Sc3InAlN5 [Imm2] / DFT-PBE / lattice parameter along the a axis: 3.167 angstrom / cell parameter along the b axis: 4.522 angstrom / cell length c: 15.76 angstrom / calculated density: 5.102 g/cm³ / mean distance to the closest neighbouring atom: 2.182 angstrom
MnAl [Pm-3m] / DFT (LDA) (remark: doubtful) / electronic density of states near the Fermi level (within about 0.2 eV): 1.053 states/eV per atom / Fermi velocity averaged over the Fermi surface: 2.644 10⁵ m/s / spin polarization near the Fermi level: -81.42 %
Au2Mn2OF6 [Fd-3m] / PBE+U / E_f: -1.9 eV atom⁻¹
ordered Si0.5Ge0.125Sn0.375 [Cm], +2% [100] uniaxial strain / PET-MAD-S 1.6 (machine-learned potential) / total energy per atom referenced to zero strain: 3.065 meV/atom / σ (uniaxial, tension positive): 1.898 GPa
LiGa [Fd-3m] / PBEsol+D3(BJ) / electronic density of states near the Fermi level (within about 0.2 eV): 0.162 states/eV per atom / Fermi velocity averaged over the Fermi surface: 4.966 10⁵ m/s
KAlSTe [Pmm2], P = 4.5 GPa / DFT-PBEsol / electronic density of states near the Fermi level (within about 0.2 eV): 0.037 states/eV per atom
Sr3AlAs3 [Cmce] / DFT-PBE / V/N: 29 Å3/atom [experiment: volume 28.48 Å³/atom (200 K, diffraction)]
Pb2ZrTiO6 [Pmm2], +1% biaxial strain parallel to (100), zero out-of-plane strain / DFT-PBEsol / total energy per atom referenced to zero strain: 1.822 meV/atom / average in-plane stress (tensile positive): 2.406 GPa
CuSnO2 [I4mm] / DFT-PBEsol / V/N: 15 Å3/atom
PtPd3Ge2Si2 [Pm], P = 6 GPa / PET-OMAD-S (machine-learned potential) / V/N: 15 Å3/atom
TaNbAs2O10 [Pm] / DFT-r2SCAN / E_f: -2.0 eV atom⁻¹
Ag2TaNbO6 [R-3], +1% [0001] uniaxial strain / HSE06@PBE / theoretical minimum direct energy gap: 3.477 eV
CdMg5S6 [Cmm2] / rev-vdW-DF2 / calculated density: 2.898 g/cm³ / mean distance to the closest neighbouring atom: 2.589 angstrom / lattice parameter along the a axis: 6.709 angstrom / cell parameter along the b axis: 19.69 angstrom / cell length c: 3.698 angstrom / average Mg-site bond length (4 nearest neighbors): 2.636 angstrom
MnNi [Amm2], +1% [010] uniaxial strain / DFT-PBEsol / lattice parameter along the a axis: 4.006 angstrom / cell parameter along the b axis: 2.532 angstrom / cell length c: 4.253 angstrom / calculated density: 8.746 g/cm³ / mean distance to the closest neighbouring atom: 2.463 angstrom / shortest center-to-vertex distance in the Mn coordination polyhedron: 2.463 angstrom
SnGeSiSe6 [P2], +0.8% biaxial strain in the (100) plane / HSE06@PBE / theoretical minimum direct energy gap: 1.050 eV
WAl [Cmmm] / DFT-r2SCAN (remark: doubtful) / Fermi velocity averaged over the Fermi surface: 7.365 10⁵ m/s
CsCuO2 [Cmcm] / DFT-PBEsol (remark: doubtful) / directionally averaged hole effective mass (harmonic mean): 3.643 m_0
ordered Mo0.75W0.25S2 [Imm2], +0.5% [100] uniaxial strain / GFN1-xTB (tight binding) (remark: doubtful: it relaxed to a cell whose proportions differ from the given one's by over 8%) / V/N: 18 Å3/atom
ordered Sn0.125Si0.875 [Amm2], biaxial ε∥ = -1%, (001) plane / CHGNet 0.3.0 (machine-learned potential) (remark: without LO-TO splitting) / top zone-centre optical mode: 380 cm⁻¹
Sr2SnGeF8 [P4mm], fixed Ba2SnGeF8 cell / vdW-DF-C09 / directionally averaged hole effective mass (harmonic mean): 4.667 m_0
cubic RbPbI3 / RPBE / bulk modulus K: 13 GPa
Zr3Si3N8 [R3], biaxial ε∥ = -1.2%, (0001) plane / mBJ / theoretical band gap Eg: 3.3 eV
NbTiAlC [P-6m2] / DFT-PBE / electronic density of states near the Fermi level (within about 0.4 eV): 0.351 states/eV per atom
MnSe [P6_3/mmc], biaxial ε∥ = +1%, (10-10) plane / rSCAN / maximum atom-resolved spin moment: 4.101 Bohr magnetons
NiAuSn8 [C222] / DFT-PBE / V/N: 25 Å3/atom
Cu4VO4 [I-4] / DFT-PBE (remark: doubtful: it includes the strain energy of another functional's geometry) / E_f: -1.0 eV atom⁻¹
Pt2Ni2GeSi3 [P4mm] / optB86b-vdW / electronic density of states near the Fermi level (within about 0.2 eV): 0.278 states/eV per atom
Ti8CN3 [P2/m], P = 12 GPa / PET-OMat-S (machine-learned potential) / V/N: 12 Å3/atom
NaCrO2 [C2/m], +1.5% [001] uniaxial strain / DFT-r2SCAN / directionally averaged hole effective mass (harmonic mean): 2.495 m_0 / maximum atom-resolved spin moment: 2.815 Bohr magnetons
Lu4RuAuAg2 [R-3m] / DFT (LDA) / electronic density of states near the Fermi level (within about 0.2 eV): 0.549 states/eV per atom
zinc blende GaBi / DFT-PBEsol / lattice parameter along the a axis: 6.332 angstrom / calculated density: 7.292 g/cm³ / mean distance to the closest neighbouring atom: 2.742 angstrom
CdMnSSe [R3m] / DFT-r2SCAN / total magnetic moment per atom: 0.0 Bohr magnetons per atom